Computed values

Hf2Mn2N (hafnium manganese nitride) [Cmmm] / PET-OMat-S (machine-learned potential) / shear modulus (VRH average) 78.63 GPa / Hill Young's modulus EH 198.5 GPa / Poisson's ratio from the Hill-averaged bulk and shear moduli 0.262 / polycrystalline longitudinal sound velocity 4.612 km/s / vt (polycrystal) 2.618 km/s / elastic-constant Debye temperature TD 360.3 K
CaCo3V4O12 (calcium cobalt vanadium oxide) [Im-3] / HSE (remark: doubtful: the run may have ended in a false, metastable or unconverged electronic or spin state) / net magnetic moment μ 0.35 μ_B/atom
Ag3Mn3VS8 [R-3m] / GGA-PBEsol / density of states N(E) averaged over approximately EF ± 0.4 eV 0.567 states/eV per atom / electron spin polarization in an energy window around EF 16.02 % / largest on-site spin moment 3.131 μ_B
intermetallic Ta2Al3 [C2/m] / r²SCAN / unit-cell edge length a 9.377 angstrom / lattice parameter b 3.676 angstrom / c 6.466 angstrom / volumetric mass density 8.965 g/cc / mean distance to the closest neighbouring atom 2.727 angstrom / angle β between the conventional lattice vectors a and c 132.6 degrees
MgZn3Te4 (magnesium zinc telluride) [P3m1] / r2SCAN+D4 / ΔHf -0.66 eV atom⁻¹
intermetallic Pt3Ni [P4/mmm] / PET-OMat-S (machine-learned potential) / ΔHf -0.06 eV atom⁻¹
cadmium telluride (CdTe) [P6422] / r²SCAN / cell volume per atom 31.2 Å³/atom [lab value: CdTe (F-43m): volume = 34.01 Å³/atom (diffraction)]
Al3 As5 B1 Ga1 [R3m], R3m ordering, 21% unlike pairs / PET-MAD-S 1.6+D3(BJ) (machine-learned potential) / elastic stiffness constant C44 43.00 GPa / highest phonon frequency at q = 0 for the cell used in the calculation 626.4 cm^-1 / relative energy taking the R3m atomic ordering with 14% unlike-species pairs as zero 7.175 meV/atom / Poisson's ratio from the Hill-averaged bulk and shear moduli 0.249 / Vickers hardness predicted by an empirical model 7.103 GPa / polycrystalline longitudinal sound velocity 5.726 km/s
chalcopyrite silver gallium sulfide [I-42d] / WC / calculated band gap 0.97 eV [lab value: band gap = 2.73 eV (chalcopyrite, 300 K)]
intermetallic HfAu8 [I4/mmm] / GGA-PBEsol / density of states N(E) averaged over approximately EF ± 0.2 eV 0.466 states/eV per atom
α-beryllium bromide / rev-vdW-DF2 / cell volume per atom 26.3 Å³/atom [lab value: volume = 26.77 Å³/atom (diffraction)]
Br1 Ca4 I1 N2 [R-3m] / r²SCAN / ΔHf -1.57 eV atom⁻¹
K2LiMnH6 (potassium lithium manganese hydride) [P-3m1] / GGA-PBEsol / shear modulus (VRH average) 10.75 GPa / Hill Young's modulus EH 26.77 GPa / elastic stiffness constant C11 39.49 GPa / elastic stiffness constant C12 12.17 GPa / elastic stiffness constant C13 -2.28 GPa / elastic stiffness constant C33 63.66 GPa
cubic pyrochlore calcium pyrotantalate, uniaxially strained by -0.5% along [110] / r²SCAN / directionally averaged hole effective mass (harmonic mean) 1.696 m_0 / E_strain 0.338 meV/atom / uniaxial normal stress (compression negative) -1.382 GPa
H2CoO2, sheet, spins up-up-down / rev-vdW-DF2+SOC / E_vac − EF 2.16 eV
HfZrTaTe6 (hafnium zirconium tantalum telluride) [Cm] / vdW-DF-C09 (remark: doubtful: it includes the strain energy of another functional's geometry) / ΔHf -0.65 eV atom⁻¹
Sc6SnGeSe4 [C2/m], on the lattice of Sc6SnGeS4 / r²SCAN / mean distance to the closest neighbouring atom 2.663 angstrom / average nearest-neighbor distance at the 6-coordinate Se site 2.685 angstrom
intermetallic GdNi4Ga2Al [R-3m] / SevenNet-0 (machine-learned potential) / elastic stiffness constant C44 22.87 GPa / Poisson's ratio from the Hill-averaged bulk and shear moduli 0.396 / polycrystalline longitudinal sound velocity 4.206 km/s / vt (polycrystal) 1.745 km/s / elastic-constant Debye temperature TD 240.3 K
CO2 [P42/mnm], at 1.5 GPa / HSE06+D3 / calculated band gap 8.40 eV
Ni3Li [Pmm2] / PET-OMat-S (machine-learned potential) (remark: without LO-TO splitting) / highest Γ-point phonon frequency 474 cm^-1
Fr8 P3 Pd4 Sb1 [Imm2] / PET-MAD-S 1.6 (machine-learned potential) / lowest optical-branch frequency at the BZ center (negative for an imaginary mode) 26.47 cm^-1
Br2 Cl1 Tl3 [P-3m1] / GGA-PBEsol (remark: without LO-TO splitting) / highest Γ-point phonon frequency 135 cm^-1
intermetallic Fe2Ni5Pd5 [Pmm2], Pmm2 ordering, 67% unlike pairs / PET-OMat-S (machine-learned potential) / shear modulus (VRH average) 72.81 GPa / Hill Young's modulus EH 186.9 GPa / relative energy taking the Pmmm atomic ordering with 67% unlike-species pairs as zero 1.832 meV/atom / Poisson's ratio from the Hill-averaged bulk and shear moduli 0.283 / polycrystalline longitudinal sound velocity 4.908 km/s / vt (polycrystal) 2.698 km/s
UPdSb2 (uranium palladium antimonide) [P4/nmm], (001) plane strained biaxially by +3%, remaining dimensions unchanged / GGA-PBEsol / net magnetic moment μ 0.00 μ_B/atom
intermetallic Mn2CoPd [P4/mmm] / PET-OMat-S (machine-learned potential) (remark: without LO-TO splitting) / highest Γ-point phonon frequency 261 cm^-1
intermetallic CuIn3Bi3 [Fmm2] / HSE / calculated band gap 0.00 eV
intermetallic MgZnLa2Al2 [Immm] / r²SCAN / cell volume per atom 25.0 Å³/atom
Ta2Si2CGe3 [Cmm2] / PET-MAD-S 1.6 (machine-learned potential) / lowest optical-branch frequency at the BZ center (negative for an imaginary mode) 34.47 cm^-1
MnFeZrGe2 (manganese iron zirconium germanide) [I-4m2], at 6 GPa / GGA-PBEsol / net magnetic moment μ 0.71 μ_B/atom
intermetallic Ag3Cu3Sn2 [R3m] / r²SCAN / unit-cell edge length a 4.536 angstrom / c 22.28 angstrom / volumetric mass density 9.435 g/cc / mean distance to the closest neighbouring atom 2.724 angstrom / shortest Ag–neighbor distance in the first coordination shell 2.672 angstrom / first-shell Ag bond distance (max.) 3.337 angstrom
Zn7MgSe7Te [P3m1] / r²SCAN / cell volume per atom 23.9 Å³/atom
Al4 B3 P7 [Imm2] / r²SCAN / CBM effective mass 0.36 m_0